Cs2CdSe2O6 (R-3m): calculated and measured properties

Lattice constant a. Calculations give 5.826 Å with DFT (PBEsol), 5.752 Å with DFT-LDA and 5.852 Å with r2SCAN meta-GGA. Experiment gives 5.825 Å (298 K, diffraction).

Lattice constant c. Calculations give 20.95 Å with r2SCAN meta-GGA, 20.16 Å with DFT-LDA and 20.7 Å with DFT (PBEsol). In the lab it is 20.801 Å (298 K, diffraction).

Volume. Calculations give 19.08 Å³/atom with HSE06 hybrid DFT, 18.76 Å³/atom with r2SCAN meta-GGA, 17.51 Å³/atom with DFT-LDA, 19.02 Å³/atom with revTPSS, 18.72 Å³/atom with PET-MAD-S 1.6 (machine-learned potential), 19.85 Å³/atom with MACE-MPA-0 (machine-learned potential), 18.85 Å³/atom with SevenNet-0+D3(BJ) (machine-learned potential), 19.1 Å³/atom with SevenNet-l3i5+D3(BJ) (machine-learned potential), 19.73 Å³/atom with PET-OMat-S (machine-learned potential), 19.79 Å³/atom with DFT (PBE) and 18.44 Å³/atom with DFT (PBEsol). Measurements give 18.52 Å³/atom (298 K, diffraction).